{"compound": "TiTaO₄", "space_group": "Cmmm", "method": "PET-OMat-S (machine-learned potential)", "cell volume per atom [Å³/atom]": 11.5}
{"compound": "Cu2InGaS4", "space_group": "I-4", "system": "-1.5% biaxial strain in the (001) plane", "method": "MACE-MPA-0+D3(BJ) (machine-learned potential)", "cell volume per atom [Å³/atom]": 19.5}
{"compound": "Mg₂SSe", "space_group": "R3̄m", "method": "GGA-PBEsol", "cell volume per atom [Å³/atom]": 18.8}
{"compound": "HfSnO4", "space_group": "Cmmm", "system": "+1.2% uniaxial strain along [100]", "method": "optB88-vdW", "cell volume per atom [Å³/atom]": 12.7}
{"compound": "CoNiCu", "space_group": "P3m1", "system": "-1% [11̄00] uniaxial strain", "method": "PET-OMat-S (machine-learned potential)", "cell volume per atom [Å³/atom]": 11.1}
{"compound": "alpha-quartz SiO2", "space_group": "P3221", "method": "GGA-PBEsol", "cell volume per atom [Å³/atom]": 12.9, "lab value": "volume 12.56 Å³/atom (diffraction)"}
{"compound": "SnMoO₄F₂", "space_group": "Pmmm", "system": "at 6 GPa", "method": "PET-MAD-S 1.6 (machine-learned potential)", "cell volume per atom [Å³/atom]": 14.6}
{"compound": "SrGeCO", "space_group": "P3m1", "method": "LDA", "cell volume per atom [Å³/atom]": 15.6}
{"compound": "trigonal Li₂ZrF₆", "system": "(0001) in-plane biaxial strain of +0.5%", "method": "CHGNet 0.3.0 (machine-learned potential)", "cell volume per atom [Å³/atom]": 11.7, "lab value": "unstrained Li2ZrF6 (P-31m): volume 11.12 Å³/atom (diffraction)"}
{"compound": "NbRh3", "space_group": "Pm-3m", "method": "PET-OMat-S (machine-learned potential)", "cell volume per atom [Å³/atom]": 14.8, "lab value": "volume 14.43 Å³/atom (diffraction)"}
{"compound": "SnSi₃O₈", "space_group": "Pmm2", "system": "-1% [001] uniaxial strain", "method": "rigid-ion Morse (force field)", "cell volume per atom [Å³/atom]": 9.2}
{"compound": "SnSiC₂", "space_group": "P4̄m2", "system": "(110) in-plane biaxial strain of +3%", "method": "rSCAN", "cell volume per atom [Å³/atom]": 13.4}
{"compound": "TaNb₂CN₂", "space_group": "P6̄m2", "method": "GGA-PBEsol", "cell volume per atom [Å³/atom]": 10.8}
{"compound": "Cd3Hg3S4Se2", "space_group": "P3m1", "method": "GGA-PBE", "cell volume per atom [Å³/atom]": 27.8}
{"compound": "PdAu₃Sn₂", "space_group": "C2/m", "system": "(001) in-plane biaxial strain of +0.75%", "method": "GGA-PBE", "cell volume per atom [Å³/atom]": 21.1}
{"compound": "rock-salt NbC", "space_group": "Fm3̄m", "system": "(111) in-plane biaxial strain of -3%", "method": "GGA-PBEsol", "cell volume per atom [Å³/atom]": 10.6, "lab value": "unstrained NbC (Fm-3m): volume 11.16 Å³/atom (diffraction)"}